Compound, Symmetry, System, Theory, Remark, Result, experiment
K4Pd2S3O3, No. 8, -, r2SCAN+rVV10, -, ΔH_mix relative to K2PdO3 (C2/m) and K2PdS3 (C2/m) 90.36 meV atom⁻¹, -
Rh2CdHg3, Cmmm, -, LDA, -, DOS within ~0.2 eV of EF 0.361 states/eV per atom, -
stannite-type Cu2HgSnSe4, -, -, HSE, -, volume 24.9 Å³/atom, volume 24.25 Å³/atom (diffraction)
Zr-In-Al compound ZrInAl2, No. 123, -, r²SCAN, -, volume 18.7 Å³/atom, -
rock salt ZrN, -, -, r²SCAN, -, electron-phonon coupling parameter 0.839; mean free path le of conduction electrons at room temperature 4.782 nm, electron–phonon coupling constant 0.67
Au2CuSn, R3m, -1% biaxial strain in the (10-10) plane, SevenNet-0 (machine-learned potential), without LO-TO splitting, highest optical phonon frequency at Γ 172 1/cm, -
YWF6, Fm-3m, -, HSE, -, volume 18.6 Å³/atom, -
cadmium aluminum bismuth selenide (CdAlBiSe), No. 160, -, PET-OMAD-S (machine-learned potential), without LO-TO splitting, highest optical phonon frequency at Γ 329 1/cm, -
GaAlAsSb, Pmm2, -1.5% biaxial strain in the (001) plane, PET-OMAD-S (machine-learned potential), -, direction-averaged lattice contribution to the thermal conductivity at room temperature 29.03 W/mK; average κL at room temperature (isotopically pure) 29.48 W/mK, -
Hf-Pt-Ni-Zn compound HfPtNiZn, No. 216, +2% biaxial strain in the (111) plane, WC, -, DOS within ~0.2 eV of EF 0.576 states/eV per atom; mean carrier speed at the Fermi energy 5.085 10⁵ m/s, -
Ge2Sn3, No. 160, +3% biaxial strain in the (0001) plane, LC-ωPBE, -, volume 29.3 Å³/atom, -
Nb-Ni compound NbNi2, No. 71, -, GGA-PBEsol, -, DOS within ~0.2 eV of EF 0.728 states/eV per atom; mean carrier speed at the Fermi energy 3.863 10⁵ m/s; GH 67.51 GPa; Hill Young's modulus EH 183.6 GPa; νH 0.360; longitudinal sound velocity vl (polycrystalline) 5.787 km/s, -
PbMgCd2TeSSe2, P1, -, r²SCAN, doubtful, hole effective mass mh* harmonically averaged over directions 0.739 m0, -
CaAg2SiSTe3, No. 8, -, MACE-MPA-0 (machine-learned potential), -, lowest zone-center optical phonon frequency (negative if imaginary) 25.56 1/cm, -
Heusler TiRu2Al, Fm-3m, -, OFR2, -, DOS within ~0.2 eV of EF 0.909 states/eV per atom; mean carrier speed at the Fermi energy 3.380 10⁵ m/s, -
KLaSSe, No. 160, -, r2SCANh, -, "theoretical direct gap Eg,dir 3.629 eV", -